DFT results

* tetragonal CoPrGe3(100) surface in I4mm, slab thickness = 4.2 Å: PBEsol+SOC (remark: doubtful) surface energy 1.2 J/m2
* BaCa2Mg in P4/mmm, (110) surface, 11.1 Å film: WC density of states within about 0.2 eV of the Fermi level 1.417 states/eV per atom
* cubic Zn4FeZr in F-43m, neutral Zr vacancy, supercell size: 24 atoms: GGA-PBEsol density of states within about 0.4 eV of the Fermi level 0.464 states/eV per atom, spin polarisation near the Fermi level -72.21 %, net spin moment of the cell 3.999 μB, largest spin moment on one atom 1.698 μB
* MgScCu2 in Fm-3m: GGA-PBEsol bulk modulus 89 GPa
* monazite-type PbSeO4: HSE06 calculated band gap 5.1 eV [expt.: band gap = 4.3 eV (powder, diffuse reflectance)]
* D019 Fe3Ge in P63/mmc, Ni substituting for Fe, 5.56% Ni: LDA density of states within about 0.4 eV of the Fermi level 1.018 states/eV per atom, spin polarisation near the Fermi level -29.71 %, net spin moment of the cell 35.16 μB, largest spin moment on one atom 2.104 μB
* trigonal TiHf3S4Se4 in P-3m1: N12-SX calculated widest gap near the Fermi level 0.502 eV, calculated gap between filled and empty levels 0.502 eV
* tetragonal AgPd4Ca2Sb3 in P-4m2, substitutional In impurity at the Pd site (site 1 of 3), doped with 12.5% indium: vdW-DF3-opt1 density of states within about 0.4 eV of the Fermi level 0.442 states/eV per atom
* rhombohedral Al6Ti7 in R-3m: r2SCAN+D3(BJ)-ATM density of states within about 0.4 eV of the Fermi level 0.753 states/eV per atom
* Ti5Nb4 in Fmmm: HSE06 volume 17 Å³/atom
* Zr2TiN2 in C2/m, (010) surface, 6.9 Å film: HSE06 density of states within about 0.2 eV of the Fermi level 0.346 states/eV per atom
* rhombohedral Ba4N2HI in R-3m, substitutional S impurity at the I site, 1 out of 4: r²SCAN net spin moment of the cell 1 μB, largest spin moment on one atom 0.204 μB
* Mg4IrPdIn2 in P-6m2, (11-20) surface, 11.5 Å film: HSE06 work function 4.2 eV
* rhombohedral SnLiAs(10-11) surface in R-3m, slab thickness = 14.4 Å: GAM surface energy 0.2 J/m2
* monoclinic NbP2(010) surface in C2/m, slab thickness = 6.5 Å: HSE06 calculated band gap 0.0 eV
* orthorhombic Ga2Ca2O5 in Ima2, substitutional P impurity at the Ga site (6-fold site), 1 out of 8: r2SCAN+SOC substitution energy 3.1 eV